{"compound": "La8Sb3As2S3", "space_group": "C2/m", "method": "PBEsol", "density of states within about 0.4 eV of the Fermi level [states/eV per atom]": 0.382}
{"compound": "BaSrCdLaTe4", "space_group": "P2/m", "method": "r2SCAN", "density of states within about 0.2 eV of the Fermi level [states/eV per atom]": 0.554, "shear modulus (Hill average) [GPa]": 17.55, "Young's modulus (Hill average) [GPa]": 44.95, "Poisson's ratio (Hill average)": 0.281, "longitudinal speed of sound in a polycrystal [km/s]": 3.200, "transverse speed of sound in a polycrystal [km/s]": 1.766}
{"compound": "AgAu7CuSn2", "space_group": "Cm", "system": "-2.25% uniaxial strain along [100], other dimensions held", "method": "HSEsol", "density of states within about 0.4 eV of the Fermi level [states/eV per atom]": 0.264}
{"compound": "CsTiSe2", "space_group": "C2/c", "system": "-1% biaxial strain in the (100) plane", "method": "MGGAC", "largest spin moment on one atom [μB]": 0.908}
{"compound": "nickel antimonate", "space_group": "Cmmm", "method": "LDA", "net moment [μB/atom]": 0.23}
{"compound": "As4SnS8", "space_group": "F-43m", "system": "at 4.5 GPa", "method": "PBEsol", "volume [Å³/atom]": 21.1}
{"compound": "MoSn2Se3Te3", "space_group": "P3m1", "method": "PET-OMat-S (machine-learned potential)", "remark": "doubtful: it includes the strain energy of another functional's geometry", "energy of formation [eV/atom]": -0.17}
{"compound": "VAu2", "space_group": "Cmcm", "system": "-4.5% uniaxial strain along [100]", "method": "PBEsol", "longest distance from Au to its first shell of neighbours [Å]": 2.799, "mean transverse strain [%]": 1.424}
{"compound": "CdGeTeO6", "space_group": "P312", "method": "r2SCAN", "mean electron mass [m_e]": 0.28}
{"compound": "Au7Al3", "space_group": "C2/m", "method": "EAM (force field)", "remark": "doubtful: it relaxed to a cell whose proportions differ from the given one's by over 8%", "bulk modulus [GPa]": 129}
{"compound": "hafnium ditelluride", "space_group": "P63/mmc", "method": "r²SCAN+D3(BJ)", "energy of formation [eV/atom]": -0.84}
{"compound": "TaNb2Si6", "space_group": "I212121", "system": "I212121 order with 33% unlike pairs", "method": "r2SCAN", "density of states within about 0.4 eV of the Fermi level [states/eV per atom]": 0.296, "energy relative to the C222 order [meV/atom]": 0.070}
{"compound": "NbPb2S5Se", "space_group": "P3m1", "system": "on the lattice of NbSn2S5Se", "method": "r²SCAN+rVV10", "density of states within about 0.2 eV of the Fermi level [states/eV per atom]": 0.307}
{"compound": "Ba2TaNbO7", "space_group": "Amm2", "method": "HSE06", "computed band gap [eV]": 4.05}
{"compound": "triiron aluminide", "space_group": "Fm-3m", "system": "+2% biaxial strain in the (111) plane", "method": "PBEsol", "net moment [μB/atom]": 1.48, "expt.": "unstrained Fe3Al (Fm-3m): saturation moment per atom = 1.3 μB"}
{"compound": "In3BN2P2", "space_group": "P3m1", "method": "PBEsol", "volume [Å³/atom]": 16.8}
{"compound": "silver bismuth selenide", "space_group": "R3m", "method": "LDA", "energy of formation [eV/atom]": -0.05, "expt.": "AgBiSe2 (P-3m1): formation enthalpy = -94.1 kJ/mol (298 K, EMF)"}
{"compound": "Hf2NbMo3", "space_group": "R-3m", "system": "+2% biaxial strain in the (0001) plane", "method": "HSE06", "computed band gap [eV]": 0.00}
{"compound": "Au3Mg", "space_group": "I4/mmm", "method": "HSE06", "volume [Å³/atom]": 17.4, "expt.": "Au3Mg (Cmcm): volume = 16.92 Å³/atom (diffraction)"}
{"compound": "Ag5Cu3", "space_group": "Amm2", "system": "+1.6% uniaxial strain along [010], other dimensions held", "method": "r2SCAN", "density of states within about 0.2 eV of the Fermi level [states/eV per atom]": 0.261, "uniaxial stress, positive in tension [GPa]": 2.417}
{"compound": "Cu4ZnCdGe2S2Se6", "space_group": "Cm", "system": "at 4.5 GPa", "method": "EV93", "computed smallest direct gap [eV]": 0.544}
{"compound": "PbAg2C2O6", "space_group": "P-3", "method": "LDA", "hole mass (harmonic mean over directions) [m_e]": 3.649}
{"compound": "Nb2MoCo", "space_group": "P4/mmm", "method": "MACE-MPA-0 (machine-learned potential)", "energy of formation [eV/atom]": -0.07}
{"compound": "Rb2NbBr2I4", "space_group": "C2/m", "system": "+0.5% uniaxial strain along [100]", "method": "vdW-DF-cx", "density of states within about 0.2 eV of the Fermi level [states/eV per atom]": 0.986}
{"compound": "TiV2N", "space_group": "P4/nmm", "method": "OFR2", "volume [Å³/atom]": 11.5}
{"compound": "Cd4SnSe5", "space_group": "I4/mmm", "method": "MACE-MPA-0 (machine-learned potential)", "remark": "without LO-TO splitting", "top optical phonon [cm-1]": 140}
{"compound": "InBSbAs", "space_group": "Pmm2", "method": "PET-OMat-S (machine-learned potential)", "lowest optical phonon at the zone centre (negative if imaginary) [cm⁻¹]": 22.56}
{"compound": "BaAl2NbO6", "space_group": "I-42m", "method": "r2SCAN", "density of states within about 0.2 eV of the Fermi level [states/eV per atom]": 0.456}
{"compound": "MnCu2Ga", "space_group": "P4/mmm", "method": "r2SCAN", "density of states within about 0.4 eV of the Fermi level [states/eV per atom]": 0.328, "largest spin moment on one atom [μB]": 3.404}
{"compound": "Ca2CdZnSe4", "space_group": "I-42m", "method": "PET-OMat-S (machine-learned potential)", "shear modulus (Hill average) [GPa]": 8.12, "Young's modulus (Hill average) [GPa]": 22.79, "elastic constant C11 [GPa]": 45.87, "elastic constant C12 [GPa]": 35.34, "elastic constant C13 [GPa]": 34.77, "elastic constant C33 [GPa]": 52.51}
{"compound": "Mg8SnSi3O16", "space_group": "Pm", "method": "mTASK", "hole mass (harmonic mean over directions) [m_e]": 2.359, "median energy of the optical transitions [eV]": 15.25}
{"compound": "NdCu2GeP", "space_group": "I4mm", "method": "MS-B86bl", "density of states within about 0.2 eV of the Fermi level [states/eV per atom]": 0.738, "spin polarisation near the Fermi level [%]": 73.71, "largest spin moment on one atom [μB]": 2.915}